DFT results

Within GGA-PBEsol, BC2V6 (space group R-3, no. 148) is found to have an average DOS within approximately ±0.2 eV of the Fermi level of 0.833 states/eV per atom.
Ag7Al3 (space group C2/m) (+1.5% shear strain between [001] and [010]) was studied in GGA-PBEsol, where its E_strain equals 0.711 meV per atom and its shear stress τ equals 0.933 GPa.
Within r²SCAN, Au5Pt (space group P-62m, no. 189) (-2% uniaxial strain along [1-100]) is found to have a V/N of 17.1 Å³/atom.
Within rVV10, RnF3 (space group P21/c) is found to have an E_form of -1.00 eV per atom.
Within HSE06+D3, NbF5 (niobium pentafluoride) (space group P4/n, no. 85) is found to have a theoretical energy band gap of 7.18 eV.
Within TASK, Pb3Nb2O8 (space group R-3m) (on the lattice of Ba3Nb2O8) (remark: doubtful) is found to have a harmonic average of the effective mass of holes over crystal directions of 2.655 m_e.
Within HSE, Cl4KTl (space group I4_1/a, no. 88) (+1.5% biaxial strain in the (100) plane) is found to have a V/N of 32.8 Å³/atom. Measurements on unstrained Cl4KTl (I41/a) find a volume of 30.33 Å³/atom (diffraction).
ordered Cd0.5Zn0.5Te (space group P-4m2, no. 115) (+3% uniaxial strain along [110]) was studied in Stillinger-Weber (force field), where its E_strain equals 3.705 meV per atom and its uniaxial stress (tension positive) equals 1.292 GPa.
Within rVV10, C6H12N2O4 (space group P-1, no. 2) is found to have a V/N of 8.1 Å³/atom. Experiment gives it a volume of 8.17 Å³/atom (120 K, diffraction).
Within PBEsol+SOC, zincblende manganese telluride is found to have a magnetic moment of 2.43 Bohr magnetons per atom.
La2Au4AgSn3 (space group P-4m2) was studied in PET-OMat-S (machine-learned potential), where its E_form equals -0.59 eV per atom.
Within r²SCAN, BaCo4O7 (space group P63/m) (remark: not the ground state) is found to have an average DOS within approximately ±0.4 eV of the Fermi level of 0.531 states/eV per atom, a spin polarization near the Fermi level of -50.99 % and a maximum local spin moment of 2.739 μ_B.